[DFT-PBEsol] Ba3O2S (space group I4/mmm, #139) (remark: without LO-TO splitting): highest-frequency Γ mode without LO–TO splitting = 283 cm-1
[PET-OMat-S+D3(BJ) (machine-learned potential)] cadmium chloride (space group R-3m, #166), +1.5% axial strain in the [1-100] direction (remark: without LO-TO splitting): highest-frequency Γ mode without LO–TO splitting = 221 cm-1
[rev-vdW-DF2] 2H-lead iodide (remark: without LO-TO splitting): highest-frequency Γ mode without LO–TO splitting = 110 cm-1; vs experimental value: PbI2 (P-3m1): highest zone-centre phonon = 93.97 cm⁻¹ (film, Raman spectroscopy)
[MACE-MPA-0 (machine-learned potential)] Tl4GeSnF12 (space group P-3m1) (remark: without LO-TO splitting): highest-frequency Γ mode without LO–TO splitting = 540 cm-1
[SevenNet-l3i5 (machine-learned potential)] GeOSe (space group P2_13, #198), lattice parameters set to ZrOSe values (remark: without LO-TO splitting): highest-frequency Γ mode without LO–TO splitting = 245 cm-1
[DFT-PBE] TiMo (space group Pm-3m) (remark: without LO-TO splitting): highest-frequency Γ mode without LO–TO splitting = 238 cm-1
[DFT-PBEsol] wurtzite GaAs (space group P63mc) (remark: without LO-TO splitting): highest-frequency Γ mode without LO–TO splitting = 268 cm-1; vs experimental value: GaAs (P63mc): highest zone-centre phonon = 267 cm⁻¹ (nanostructure, Raman scattering at room temperature)
[PET-OMat-S (machine-learned potential)] ordered Sc0.8Ga0.2N (space group C2/m, #12) (remark: without LO-TO splitting): highest-frequency Γ mode without LO–TO splitting = 603 cm-1
[DFT (r2SCAN)] chalcopyrite ZnGeAs2 (space group I-42d), +1.5% uniaxial strain along [001] (remark: without LO-TO splitting): highest-frequency Γ mode without LO–TO splitting = 273 cm-1; vs experimental value: unstrained ZnGeAs2 (I-42d): highest zone-centre phonon = 276 cm⁻¹ (room-temperature micro-Raman)
[PET-MAD-S 1.6+D3(BJ) (machine-learned potential)] Ba2O6PbSn (space group Fm-3m, #225), ε_biax = +2% in the (001) plane (remark: without LO-TO splitting): highest-frequency Γ mode without LO–TO splitting = 704 cm-1
[DFT (LDA)] Cd2AsBr, sheet (remark: doubtful: the k-mesh, or the interpolation on it, may be too coarse; without LO-TO splitting): highest-frequency Γ mode without LO–TO splitting = 209 cm-1
[DFT-PBEsol] aluminum arsenide, lattice parameters set to GaAs values (remark: without LO-TO splitting): highest-frequency Γ mode without LO–TO splitting = 357 cm-1; vs experimental value: unstrained AlAs (zinc blende, F-43m): highest zone-centre phonon = 363 cm⁻¹ (Raman)
[PBEsol+D3] ordered GaP0.5As0.5 (space group P3m1, #156) (remark: without LO-TO splitting): highest-frequency Γ mode without LO–TO splitting = 365 cm-1
[rigid-ion Morse (force field)] ordered Sn0.5Si0.5O2 (space group Cmmm, #65), P = 4 GPa (remark: without LO-TO splitting): highest-frequency Γ mode without LO–TO splitting = 959 cm-1
[DFT-PBE] cubic perovskite potassium niobate, ε_biax = +2% in the (001) plane (remark: without LO-TO splitting): highest-frequency Γ mode without LO–TO splitting = 465 cm-1; vs experimental value: unstrained KNbO3 (cubic, Pm-3m): highest zone-centre phonon = 815 cm⁻¹ (1180 K, LO3 mode, IR reflectance)
[MACE-MPA-0 (machine-learned potential)] rock-salt HfN (space group Fm-3m), +0.75% biaxial strain in the (001) plane (remark: without LO-TO splitting): highest-frequency Γ mode without LO–TO splitting = 399 cm-1